First-principles data

Crystal  Symmetry  System  Theory  Result  measured
Tl2Cu3InTe4  #132  -  GGA-PBEsol  formation energy -0.12 eV/atom  -
Zr3Ti2Ga3  #193  -  r2SCAN meta-GGA  atomic volume 18.7 Å³/atom  volume 18.94 Å³/atom (diffraction)
BeIn2At4  Fd-3m  -  r2SCAN+rVV10  formation energy -0.29 eV/atom  -
MgNiO2  #166  -  HSE06 hybrid DFT  computed smallest direct gap 5.25 eV  -
CsNaHgTe2  #119  -  HSE06 hybrid DFT  computed bandgap energy 1.13 eV  -
Ag3VO4  #1  ISPIN = 1  r2SCAN meta-GGA  atomic volume 15.1 Å³/atom  Ag3VO4 (C2/c): volume 14.55 Å³/atom (153 K, diffraction)
Mn2Ni12P7  #174  -  r2SCAN meta-GGA  crystallographic density Dx 7.06 g/cc; energy relative to competing phases 26 meV atom⁻¹; cohesive energy 4.63 eV/atom; electronic density of states at the Fermi level N(EF) 0.47 per eV per atom  -
NaV2F6  P-31m  -  r2SCAN+rVV10  formation energy -3.19 eV/atom  -
Ca2Pd4InGe  #31  -  r2SCAN meta-GGA  crystallographic density Dx 7.28 g/cc; energy relative to competing phases 45 meV atom⁻¹; cohesive energy 4.07 eV/atom; electronic density of states at the Fermi level N(EF) 0.44 per eV per atom  -
Ti2MoB6  #191  -  GGA-PBE  atomic volume 8.6 Å³/atom  -
TmPt4Hg  F-43m  -  PBEsol, harmonic  lowest zone-centre optic phonon wavenumber calculated with PBEsol (negative when imaginary) 8 cm^-1; PBEsol wavenumber of the highest mode at q = 0 with no LO-TO correction 258 cm^-1; minimum phonon wavenumber over wave vectors that double the unit cell (DFT-PBEsol, negative when imaginary) -16 cm^-1; GGA-PBEsol frequency of the leading phonon instability (negative, 0 if absent) -16 cm^-1; maximum phonon frequency (PBEsol) 258 cm^-1  -
HoCrO4  I41/amd  -  r2SCAN+U  formation energy -2.82 eV/atom  -
Cs2Ga2GeAs4  #72  -  r2SCAN meta-GGA  magnetic moment per atom 0.00 μB/atom  -
Ba2Pt2Ge  #15  ISPIN = 1  GGA-PBE  atomic volume 26.2 Å³/atom  -
Mg2Ru3IrSi2  #115  -  r2SCAN meta-GGA  crystallographic density Dx 9.45 g/cc; cohesive energy 5.30 eV/atom; electronic density of states at the Fermi level N(EF) 0.63 per eV per atom  -
LiBO2  #36  -  GGA-PBEsol  formation energy -2.42 eV/atom  LiBO2 (P21/c): formation enthalpy -1032.2 kJ/mol (298.15 K)
La(OH)3·5H2O  #8  -  r2SCAN+rVV10  atomic volume 9.5 Å³/atom  -
LuAu2Cd  Fm-3m  -  r2SCAN meta-GGA  modulus of rigidity (G) 26 GPa; Young modulus 73 GPa  -
TaMn4As4F  #82  -  a test of r2SCAN+rVV10's magnetic order (no splitting calculated)  HSE06-calculated average altermagnetic (AM) splitting of opposite-spin bands 0.000 eV  -
BaSbO2(OH)3  C2/m  -  r2SCAN+rVV10  atomic volume 10.9 Å³/atom  -
AgSe2  #205  -  r2SCAN meta-GGA  magnetic moment per atom 0.00 μB/atom  -
V2O5  #43  -  GGA-PBEsol  atomic volume 21.0 Å³/atom  V2O5 (Pmmn): volume 12.65 Å³/atom (diffraction)
Mg2BN2H  #44  -  r2SCAN meta-GGA  modulus of rigidity (G) 27 GPa; Young modulus 70 GPa  -
GaAsO3  R-3  start: r²SCAN  GW (G0W0@r2SCAN)  computed bandgap energy 5.97 eV  -
Zn2TlSb2  #139  -  r2SCAN meta-GGA  magnetic moment per atom 0.00 μB/atom  -
LaIr2Sn2  #129  -  r2SCAN meta-GGA  bulk modulus B 137 GPa  -
CuSO4  Cmcm  -  r2SCAN meta-GGA  formation energy -1.20 eV/atom  CuSO4 (orthorhombic, Pnma): formation enthalpy -769.9 kJ/mol (298 K)
PdTa2Se6  #12  -  r2SCAN+rVV10  computed bandgap energy 0.00 eV  band gap 0 eV (a metal, no gap)
CaMg3Te4  I-42m  -  HSEsol  atomic volume 35.5 Å³/atom  -
TcSb  #62  -  r2SCAN meta-GGA  atomic volume 18.4 Å³/atom  -
TiCrP  #189  -  GGA-PBE  formation energy -0.97 eV/atom  -
Zr(OH)4  Cmmm  -  r2SCAN+D4  formation energy -1.75 eV/atom  Zr(OH)4 (phase not stated): formation enthalpy -411.2 kcal/mol (298 K)